Computed values

Ta₄Cu₂O₁₁ in P1̄ by DFT-r2SCAN => V/N 12.4 Å³ per atom
ramsdellite titania in Pnma by DFT-HSE06 => V/N 11.3 Å³ per atom; vs observed: volume = 11.43 Å³/atom (diffraction)
IrScLiSb in F4̄3m by DFT-HSE06 => V/N 16.3 Å³ per atom
calcium nitride in C2/m by DFT-r2SCAN => V/N 17.4 Å³ per atom
FeGd₂N₃ in Immm by DFT-r2SCAN => V/N 13.1 Å³ per atom
HgY₂Se₄ in Fd3̄m by r2SCAN+rVV10 => V/N 28.6 Å³ per atom
Sn₂BaTe₂ in P3̄m1 by r2SCAN+rVV10 => V/N 42.4 Å³ per atom
CaSrBaH₄Cl₂ in P4/nmm by DFT-r2SCAN => V/N 18.8 Å³ per atom
GdAl23TiSi5O48 in Pm by DFT-r2SCAN => V/N 9.7 Å³ per atom
Ba₄C₂₆F₅ in P6̄ by DFT-r2SCAN => V/N 12.0 Å³ per atom
MnAg3In2 in Pm by DFT-r2SCAN => V/N 18.7 Å³ per atom
Lu₁₂AuTa₃O₂₈ in P2 by r2SCANh => V/N 12.9 Å³ per atom
Pd₄Zr₃P₃ in Pnma by DFT-r2SCAN => V/N 15.8 Å³ per atom; vs observed: volume = 15.64 Å³/atom (295 K, diffraction)
GeSe₂O₈ in P3̄ by r2SCAN+rVV10 => V/N 12.5 Å³ per atom
Zn₁₇ScLa₁₇GeSi₁₈ in Pmm2 by DFT-r2SCAN => V/N 22.3 Å³ per atom
Ni8Si8HTe8 in R3m by DFT-r2SCAN => V/N 19.9 Å³ per atom
ordered Rb₂Ba₀.₅Ca₁.₅ZrO₅ in C2 by DFT-r2SCAN => V/N 16.2 Å³ per atom
VSc₂O₄ in P1̄ by DFT-r2SCAN => V/N 11.3 Å³ per atom
V₂Be₂O₇ in P1̄ by r2SCAN+rVV10 => V/N 10.0 Å³ per atom
Zr₃C₂As₂ in P3̄m1 by DFT-r2SCAN => V/N 16.3 Å³ per atom
AgTa3S6 in P63/mcm by r2SCAN+rVV10 => V/N 19.8 Å³ per atom
Ag2Pt3HfSe6 in P-3m1 by r2SCAN+rVV10 => V/N 20.8 Å³ per atom
Co₉Ta₂Hf in R3̄m by DFT-r2SCAN => V/N 12.2 Å³ per atom
ordered SiTe₁.₅Se₀.₅ in I4̄ by DFT-r2SCAN => V/N 65.4 Å³ per atom